{"formula": "β-Ga2O3", "case": "(100)-oriented surface, 11.9 Å film", "experiment": "electron affinity = 4 eV (single crystal, (100) face, photoemission spectroscopy)", "xc": "optB88-vdW", "CBM depth below vacuum [eV]": 5.1}
{"formula": "CuIr3", "sg": "Pm-3m, No. 221", "xc": "DFT-PBEsol", "bulk modulus B_0 [GPa]": 321}
{"formula": "ZnO", "experiment": "a = 3.24, c = 5.19 Å (wurtzite, varistor ceramic main phase, small amount of Co dissolved)", "xc": "DFT-PBE", "a [Å]": 3.280, "c-axis lattice parameter [Å]": 5.294}
{"formula": "Pb2SSe", "sg": "R3m, No. 160", "case": "(11-20)-oriented surface, 8.4 Å film", "xc": "DFT (LDA)", "ionization potential [eV]": 4.8}
{"formula": "VNbC2", "sg": "R-3m, No. 166", "case": "(10-10)-oriented surface, 3.6 Å film", "xc": "DFT-PBE", "mean nearest-neighbour distance [Å]": 2.036, "film thickness (nucleus to nucleus) [Å]": 2.216, "shortest interatomic distance [Å]": 1.990}
{"formula": "Ir3Co3Al2", "sg": "P-6m2, No. 187", "xc": "DFT-PBE", "remark": "doubtful: it includes the strain energy of another functional's geometry", "E_form [eV atom⁻¹]": -0.2}
{"formula": "GaSb", "case": "(110)-oriented surface, 11.0 Å film", "experiment": "ionisation energy = 4.76 eV (single crystal, (110) face, photoelectric threshold)", "xc": "revPBE", "ionization potential [eV]": 4.3}
{"formula": "orthorhombic tridymite (SiO2)", "sg": "C222_1, No. 20", "case": "point defect Ga_Si, 25% Ga", "experiment": "undoped SiO2 (phase not stated): band gap = 9.0 eV (300 K)", "xc": "PBEsol+D3", "calculated largest energy gap near the Fermi level [eV]": 4.710, "calculated electronic gap between occupied and empty levels [eV]": 0.065}
{"formula": "SrPd2As2", "sg": "P4/nmm", "case": "(100) surface, 9.0 Å film", "xc": "DFT-PBE", "work function φ [eV]": 3.9}
{"formula": "AgCuO", "sg": "P4_322, No. 95", "case": "(100)-oriented surface, 13.2 Å film", "xc": "LAK", "remark": "doubtful: it includes the strain energy of another functional's geometry", "surface formation energy [J m-2]": 0.9}
{"formula": "ZrVSe2Te2", "sg": "Pm, No. 6", "xc": "PBE+D3(BJ)", "net magnetic moment μ [μB/atom]": 0.2}
{"formula": "In", "case": "(001)-oriented film, about 13 Å thick, with W for the outermost In", "xc": "DFT-PBE", "work function φ [eV]": 4.4}
{"formula": "Sr4MgZnN4", "sg": "Cmmm, No. 65", "case": "(100)-oriented surface, 10.8 Å film", "xc": "DFT-PBEsol", "surface formation energy [J m-2]": 0.5}
{"formula": "Sn2Si3C4Ge", "sg": "Cm, No. 8", "case": "neutral point defect Sn_Si (next to 3 C), 30-atom cell", "xc": "TPSS", "N(E) within ~0.4 eV of E_F [states/eV per atom]": 0.115}
{"formula": "Al3InP2Sb2", "sg": "Fmm2, No. 42", "xc": "DFT (LDA)", "hole eff. mass (directional harmonic avg.) [m_0]": 0.181}
{"formula": "InGa2AlAs4", "sg": "P1, No. 1", "case": "point defect Sn_Ga (site 2 of 2), 1 in 8", "xc": "DFT (LDA)", "remark": "doubtful", "substitutional energy [eV]": 1.2}
{"formula": "KCrSb2S7", "sg": "C2, No. 5", "xc": "DFT-PBEsol", "mean separation ⟨d⟩ between antimony and its 4 closest neighbors [Å]": 2.374}
{"formula": "ZrTiAl2Sb2", "sg": "F222, No. 22", "case": "neutral point defect V_Zr, 36-atom cell, from the pure elements", "xc": "DFT (r2SCAN)", "remark": "doubtful: it includes the strain energy of another functional's geometry", "energy of formation [eV]": 3.1}
{"formula": "Al2SeS", "sg": "R3m", "case": "sheet, 3 layers", "xc": "MS2", "ionization potential [eV]": 6.0}
{"formula": "MnGa4", "sg": "Im-3m, No. 229", "case": "neutral point defect Mn_Ga, 30-atom cell", "xc": "DFT (r2SCAN)", "N(E) within ~0.4 eV of E_F [states/eV per atom]": 0.280, "spin polarization around the Fermi energy [%]": -15.61, "total magnetic moment per cell [Bohr magnetons]": 4.121, "highest spin magnetic moment among all atomic sites [Bohr magnetons]": 3.715}
{"formula": "SnGeSi", "sg": "P3m1", "case": "neutral Si-on-Sn antisite (next to 1 Ge and 3 Si), 24-atom cell", "xc": "DFT-PBEsol", "remark": "doubtful", "N(E) within ~0.4 eV of E_F [states/eV per atom]": 0.055}
{"formula": "TiSSe", "sg": "R3m, No. 160", "case": "2D sheet, 3 layers", "xc": "DFT (r2SCAN)", "remark": "doubtful: the smearing may have much effect on the result", "ionization potential [eV]": 6.4}
{"formula": "Si2GeN4", "sg": "P2_1/m, No. 11", "case": "(010)-oriented surface, 5.9 Å film", "xc": "PBE+D3(BJ)", "CBM depth below vacuum [eV]": 4.5}
{"formula": "ScAgP2S6", "sg": "P-31c", "case": "sheet, 2 layers", "xc": "rev-vdW-DF2", "remark": "doubtful", "hole eff. mass (directional harmonic avg.) [m_0]": 2.329}